Computed values

Within DFT-HSE06, CdGeIn2O5 (space group P3m1) (on the lattice of CdGeGa2O5) is found to have a theoretical band gap Eg of 1.32 eV. CrGa (space group P4/nmm) was studied in DFT-HSE06, where its theoretical band gap Eg equals 0.00 eV. C6H5NO2 (space group P-1) was studied in M06-SX, where its theoretical band gap Eg equals 4.91 eV. C2ZnN2 (space group I-42d) (at 4 GPa) was studied in HSE06+D3, where its theoretical band gap Eg equals 6.72 eV. Ag2SiO3 (space group P2_12_12_1) was studied in DFT-HSE06, where its theoretical band gap Eg equals 2.04 eV. Fe3B (space group I-42m) (-3% biaxial strain in the (001) plane) was studied in DFT-HSE06, where its theoretical band gap Eg equals 0.00 eV. Within vdW-DF-cx, Ba3IrO6 (space group C2/m) (+2.4% (010) biaxial strain) is found to have a theoretical band gap Eg of 0.00 eV. Within DFT-HSE06, Ruddlesden-Popper Sr2TiO4 is found to have a theoretical band gap Eg of 3.50 eV. In experiments on it, the band gap is 3.52 eV (powder, 295 K, diffuse reflectance). Within HLE17, Sr3Cr2C8 (space group R-3m) is found to have a theoretical band gap Eg of 0.00 eV. NaB6C (space group Amm2) (+3% (001) biaxial strain) was studied in rSCAN, where its theoretical band gap Eg equals 1.59 eV. Within DFT-HSE06, BaPbZn2O2S2 (space group P3m1) is found to have a theoretical band gap Eg of 3.16 eV. C2N2S3 (space group Pnma) was studied in r2SCAN+D3(BJ), where its theoretical band gap Eg equals 2.67 eV. Within SCAN, rock-salt SrS (space group Fm-3m) is found to have a theoretical band gap Eg of 2.94 eV. Experiment gives it a band gap of 4.32 eV (an indirect gap, at an unstated temperature). Within DFT-r2SCAN, FeRuAg2O8 (space group I-4) is found to have a theoretical band gap Eg of 0.00 eV. Pt3Co5Pd2 (space group P3m1) was studied in TPSS, where its theoretical band gap Eg equals 0.00 eV. MgCd5SeTe5 (space group P3m1) (constrained to the MgZn5SeTe5 lattice) was studied in DFT-HSE06, where its theoretical band gap Eg equals 1.94 eV. LaIn2 (space group Cmmm) (constrained to the CeIn2 lattice) was studied in GAM, where its theoretical band gap Eg equals 0.00 eV. Within DFT-HSE06, Cu4LiAl (space group C2/m) (+2% uniaxial deformation along [001]) is found to have a theoretical band gap Eg of 0.00 eV. ordered Zn0.8Hg0.2S0.8Te0.2 (space group Cm) was studied in DFT-HSE06, where its theoretical band gap Eg equals 1.12 eV. Within LMBJ, TiMo2S8 (space group P-3m1) (at 3 GPa) (remark: doubtful: the cell's symmetry or starting geometry may have kept it from a lower structure) is found to have a theoretical band gap Eg of 0.00 eV. Within DFT-HSE06, LaNa2BiS4 (space group P-1) is found to have a theoretical band gap Eg of 3.11 eV. CsFeF6 (space group R-3m) was studied in GW (G₀W₀@r2SCAN), where its theoretical band gap Eg equals 5.28 eV. BaYNaTe3 (space group Cmcm) (on the lattice of BaYAgTe3) was studied in AM05, where its theoretical band gap Eg equals 0.75 eV. Within DFT-HSE06, Cu4Zn3 (space group Immm) is found to have a theoretical band gap Eg of 0.00 eV. Y2Mn3OsSi4 (space group P-4m2) was studied in HISS, where its theoretical band gap Eg equals 0.00 eV. ordered CuIn0.5Ga0.5S2 (space group I-42m) was studied in mBJ, where its theoretical band gap Eg equals 0.88 eV. Within HSE06+D3(BJ), GaBrF (space group P-1) is found to have a theoretical band gap Eg of 3.74 eV. Within DFT-HSE06, NbNi5Mo6 (space group Immm) is found to have a theoretical band gap Eg of 0.00 eV. S8O (space group Pca21) (at 6 GPa) was studied in HSE06+D3(BJ), where its theoretical band gap Eg equals 2.86 eV. ScICl (space group C2/m) was studied in rev-vdW-DF2, where its theoretical band gap Eg equals 0.00 eV. Fe5CoPd2Ni2 (space group P4/mmm) (+2% (001) biaxial strain) was studied in HISS, where its theoretical band gap Eg equals 0.00 eV. In2TiF6 (space group P-3m1) (+1.6% uniaxial strain along [1-100]) was studied in TM, where its theoretical band gap Eg equals 2.91 eV.